Simulation summary

| formula | space group | system | method | remark | calculated bandgap energy [eV] | measured |
|---|---|---|---|---|---|---|
| Ta4Mo3 | P6/mmm | - | HSE12s+SOC | - | 0.00 | - |
| BaCrO4 | Cmcm | - | TASK | - | 3.36 | BaCrO4 (Pnma): band gap 2.63 eV |
| HfTaGe | P4/nmm | (001) surface, 7.4 Å film | DFT-r2SCAN | - | 0.00 | - |
| NbW6Mo5(001) | Immm | 20.1 Å thick | DFT-HSE06 | - | 0.00 | - |
| BaMgIn2Ga2 | P-3m1 | - | HSE12s | - | 0.00 | - |
| Cu2TeCl6 | R-3 | sheet, 2 layers | rev-vdW-DF2 | - | 1.50 | - |
| PtCuAl(110) | F-43m | 6.1 Å thick | DFT-PBEsol | - | 0.00 | - |
| La4Ag3Cu | P4/mmm | - | SOGGA | - | 0.00 | - |
| LiMgN | F-43m | (110) surface, 5.3 Å film | r²SCAN+rVV10 | - | 1.13 | bulk LiMgN (alloy, Fm-3m): band gap 3.3 eV |
| ScAsS | P4/nmm | - | DFT-HSE06 | - | 0.00 | - |
| MgGa5 | C2/m | (100) surface, 9.1 Å film | DFT (LDA) | - | 0.00 | - |
| Hf3ZrRh2 | P4/mmm | (110) surface, 4.6 Å film | DFT-HSE06 | - | 0.00 | - |
| ScAuAg | P4/mmm | - | DFT-HSE06 | - | 0.00 | - |
| PtTa2S4Se2 | C2/m | - | HSE06+D3(BJ) | - | 0.00 | - |
| LaPtGa2 | - | film with its surfaces parallel to the (001) planes, ~9 Å thick, indexed on the ordered crystal's axes, outermost Ga replaced by In | DFT-HSE06 | - | 0.00 | - |
| MgHf2O5 | Cmcm | - | DFT-PBEsol | - | 4.82 | - |
| V3Ru2Fe2 | R-3m | - | MVS | doubtful | 0.00 | - |
| BeZn3Te4 | I-42m | - | DFT-PBEsol | - | 1.77 | - |
| PtPd2Ge4(11-20) | R-3m | 5.9 Å thick | DFT-HSE06 | - | 0.00 | - |
| YAu2Ga2 | I4/mmm | (100) surface, 6.0 Å film | DFT-r2SCAN | - | 0.00 | - |
| SrCu3Ge2(100) | C2/m | 14.2 Å thick | DFT-HSE06 | - | 0.00 | - |
| Zr4NbPd3 | - | film with its surfaces parallel to the (110) planes, t ≈ 7 Å, outermost Pd atoms replaced with Pt | HISS+SOC | - | 0.00 | - |
| ThCr2Si2-type BaRh2As2 | I4/mmm | - | DFT-r2SCAN | - | 0.00 | - |
| Pd2AgZn6(10-10) | P-62m | 6.4 Å thick | DFT-HSE06 | - | 0.00 | - |
| Pd (palladium) | R-3m | (0001) face, 4.5 Å thick | DFT-HSE06 | - | 0.00 | bulk Pd (Fm-3m): band gap 0 eV (a metal, no gap) |
| Ir2In5 | - | film with its surfaces parallel to the (001) planes, with a thickness of about 11 Å | DFT-r2SCAN | - | 0.00 | - |
| Ta10Nb2Ru3 | Cm | - | r²SCAN+D3(BJ) | - | 0.00 | - |
| VC | P-6m2 | - | DFT-HSE06 | - | 0.00 | VC (NaCl type, Fm-3m): band gap 0 eV (a metal, no gap) |
| UMoC2 | Pnma | - | r²SCAN+SOC | - | 0.00 | - |
| ZrTiNb2N4 | P3m1 | - | DFT-HSE06 | - | 0.00 | - |
| RhPd4 | C2/m | - | HISS | - | 0.00 | - |
| La4N2O(11-20) | R-3m | 5.4 Å thick | DFT-HSE06 | - | 0.00 | - |